Calculated properties

Task: estimate the r2SCAN meta-GGA result for Ta2ZrC2Si (space group I4mm).
Answer: volume 14.3 Å³ per atom

Task: estimate the vdW-DF2 result for Sn3Si5GeC3 (space group Cm, no. 8) (+3% (001) biaxial strain).
Answer: volume 20.9 Å³ per atom

Task: estimate the GGA-PBEsol result for YSH (space group P-6m2, no. 187).
Answer: volume 14.5 Å³ per atom

Task: estimate the PET-OMat-S (machine-learned potential) result for Sc2InAl3As6 (space group Pm, no. 6).
Answer: volume 20.3 Å³ per atom

Task: estimate the HSE06 hybrid DFT result for ScAgCr2O8 (space group I-4m2, no. 119) (at a pressure of 7.5 GPa).
Answer: volume 11.7 Å³ per atom

Task: estimate the GGA-PBEsol result for LaCoSi3 (space group I4mm, no. 107).
Answer: volume 16.4 Å³ per atom

Q: What does SevenNet-0 (machine-learned potential) give for SrCdH2O2F2 (space group Pm)?
A: The volume is 13.5 Å³ per atom.

Q: What does r2SCAN meta-GGA give for LaNi4Ge (space group Cmmm, no. 65)?
A: The volume is 14.5 Å³ per atom.

Task: estimate the rVV10 result for BP (boron phosphide) (space group Fmm2, no. 42).
Answer: volume 17.0 Å³ per atom
As measured, BP (F-43m) has a volume of 11.68 Å³/atom (diffraction).

Task: estimate the PET-MAD-S 1.6 (machine-learned potential) result for ordered CaS0.5Se0.5 (space group R-3m, no. 166).
Answer: volume 24.7 Å³ per atom

Q: What does r²SCAN+rVV10 give for TiVMoCo (space group Imm2, no. 44)?
A: The volume is 13.4 Å³ per atom.

Q: What does HISS give for ZrNbRu2 (space group Fm-3m, no. 225)?
A: The volume is 16.2 Å³ per atom.

Task: estimate the DFT-LDA result for ScInO2ClBr (space group Pmm2, no. 25).
Answer: volume 18.9 Å³ per atom

Task: estimate the optB86b-vdW result for Ir2PdZn4 (space group I4/mmm, no. 139).
Answer: volume 15.2 Å³ per atom

Task: estimate the GAM result for MgSc2GeO6 (space group P-3m1, no. 164).
Answer: volume 12.7 Å³ per atom

Task: estimate the GGA-PBEsol result for CaMn2P2 (space group P-3m1, no. 164) (-0.75% uniaxial strain parallel to [0001]).
Answer: volume 16.0 Å³ per atom

Task: estimate the GGA-PBEsol result for YZr3Al8 (space group R3m, no. 160).
Answer: volume 17.9 Å³ per atom

Task: estimate the rMS-RPBEl result for Mg2NiCu (space group P4/mmm, no. 123).
Answer: volume 14.9 Å³ per atom

Task: estimate the r2SCAN meta-GGA result for TaW5Nb2 (space group I4/mmm, no. 139).
Answer: volume 16.5 Å³ per atom

Q: What does Stillinger-Weber (force field) give for CdZn3SeS3 (space group Amm2, no. 38)?
A: The volume is 21.8 Å³ per atom.

Task: estimate the GGA-PBEsol result for Cs2V2TeSSe4 (space group P1, no. 1).
Answer: volume 30.2 Å³ per atom

Q: What does HSE06 hybrid DFT give for SiSn (space group P3m1)?
A: The volume is 27.1 Å³ per atom.

Q: What does MACE-MPA-0 (machine-learned potential) give for InGa2Al2P3Sb2 (space group Cm, no. 8)?
A: The volume is 24.8 Å³ per atom.

Task: estimate the HSE06 hybrid DFT result for SnGe5 (space group Imm2, no. 44).
Answer: volume 24.8 Å³ per atom

Q: What does EAM (force field) give for Pt2Ag (space group P-3m1, no. 164)?
A: The volume is 15.3 Å³ per atom.

Q: What does DFT-LDA give for Li4AgCl5 (space group R3m, no. 160)?
A: The volume is 20.0 Å³ per atom.

Task: estimate the SevenNet-0 (machine-learned potential) result for PtNiGeSi (space group Pmm2, no. 25).
Answer: volume 13.9 Å³ per atom

Task: estimate the HSE06 hybrid DFT result for Rb2CaBr2I2 (space group I4/mmm, no. 139).
Answer: volume 43.1 Å³ per atom

Task: estimate the vdW-DF result for BaPdCuSi (space group R3m, no. 160).
Answer: volume 23.6 Å³ per atom

Task: estimate the GGA-PBEsol result for Ba3Hf2TiO9 (space group P-3m1, no. 164).
Answer: volume 13.7 Å³ per atom

Q: What does PET-OMat-S (machine-learned potential) give for NaMgP (space group P4/nmm, no. 129)?
A: The volume is 21.6 Å³ per atom.

Q: What does GGA-PBEsol give for Zr4CN (space group I-4m2, no. 119)?
A: The volume is 16.5 Å³ per atom.